| compound | symmetry | system | theory | remark | result | experimental value |
|---|---|---|---|---|---|---|
| MnPdGe | Pnma | - | r2SCAN meta-GGA | - | shear modulus 33 GPa; Young's modulus 90 GPa | - |
| La2SnTe (22-1) surface | C2/c | - | r2SCAN meta-GGA | - | surface energy 0.7 J/m2 | - |
| UO3 | Pm-3m | - | r2SCAN meta-GGA | - | net magnetic moment 0.0 μB/atom | - |
| bixbyite yttria | - | - | an estimate of Ce³⁺'s light (r²SCAN+U ΔSCF and a learned potential's force constants, scaled to measurement) | - | estimated energy of Ce³⁺'s 5d-4f emission 1.95 eV | - |
| Zr8C3N4 | C2/m | dilute Ta solute | r2SCAN meta-GGA | - | heat of solution of Ta 0.56 eV; heat of solution of Ta at saturation 0.69 eV; change of volume by one atom of Ta -4.3 Å³ | - |
| YSi3 | I4/mmm | interstitial Fe | DFT (PBEsol) | - | binding energy of one added Fe atom 1.17 eV; volume that one added Fe atom takes up 6.0 Å³; change of the cell's net moment with one Fe atom added 0.00 μB | - |
| CuAu-I-type GaSb0.5As0.5 | - | - | QSGW | - | computed band gap 0.9 eV | GaSb0.5As0.5 (alloy, F-43m): band gap = 0.81 eV |
| ordered BaW0.875Mo0.125N3 | P1 | - | HSE06 hybrid DFT | - | net magnetic moment 0.0 μB/atom | - |
| ordered Sb2Te1.5Se1.5 | R3m | - | optB86b-vdW | - | formation energy -0.2 eV/atom | - |
| copper pyroarsenate | C2/c | - | r2SCAN meta-GGA | - | volume 13 Å³/atom | volume = 12.40 Å³/atom (293 K, diffraction) |
| NaGe2N3 | Cmc2_1 | - | an optimally tuned hybrid (PBE-based) | - | tuned share of exact exchange at short range 23.8 %; spread of the Wannier function that it's tuned on 1.46 Å² | - |
| Y8ZrTi3Sn4O28 | P2/m | - | r²SCANh | - | volume 12 Å³/atom | - |
| Cr2B3 | Cmcm | spin polarisation off | r2SCAN meta-GGA | - | density 5.87 g/cm³; cohesive energy 5.44 eV/atom; states at Fermi level 0.60 per eV per atom | Cr2B3 (Cmcm): density = 5.6 g/cm³ (theoretical density) |
| D024 HfPt3 (0001) surface | - | sites: 2 | RPA, on RPBE's structures | - | adsorption energy of CO in the RPA -1.23 eV | - |
| Ag4Cu4Al8OTe15 | P1 | - | HSEsol | - | formation energy -0.5 eV/atom | - |
| HfCoSi | Pnma | - | r2SCAN meta-GGA | - | largest atomic moment 0.80 μB; magnetisation 0.22 T; size of the spin polarisation at Fermi level 16 %; lead of parallel spins over the best other order 17 meV per magnetic atom | - |
| In2BiSe | P4/mmm | (110) surface | r²SCAN+rVV10 | - | surface energy 0.3 J/m2 | - |
| KAg4Te3 | P4/mmm | - | r2SCAN meta-GGA | - | formation energy -0.3 eV/atom | - |
| ZnMnIn4S8 | Cm | - | r²SCAN+rVV10 | - | net magnetic moment 0.0 μB/atom | - |
| La2Te4O11 | C2/c | - | HSE06 hybrid DFT | - | computed least direct gap 4.87 eV; computed band gap with spin-orbit coupling 4.67 eV | - |
| Ag3V4O12 | P1 | - | r²SCAN+U+rVV10 | the magnetic order is undecided | largest atomic moment 0.37 μB; magnetisation 0.05 T; size of the spin polarisation at Fermi level 77 %; lead of parallel spins over the best other order -1 meV per magnetic atom | - |
| KMgSb | P4/nmm | - | HSE06 hybrid DFT | - | computed band gap 1.9 eV | - |
| tellurium tetrafluoride | P2_12_12_1 | - | r²SCAN+rVV10 | - | formation energy -2.3 eV/atom | formation enthalpy = -1032.2 kJ/mol (298 K) |
| Cu2ZnSiSe3S | Cm | - | HSE06 hybrid DFT | - | computed least direct gap 1.78 eV; computed band gap with spin-orbit coupling 1.75 eV; density 4.92 g/cm³; energy above competing phases 10 meV/atom | - |